How well do first-principles methods describe YCuAs2 (P4/nmm)?

### Debye temperature
| source | value | notes |
|---|---|---|
| lab | 265 K | polycrystal, calorimetric, heat-pulse calorimetry |
| PBEsol | 364.1 K | calculated |
| PET-OMAD-S (machine-learned potential) | 311.4 K | calculated |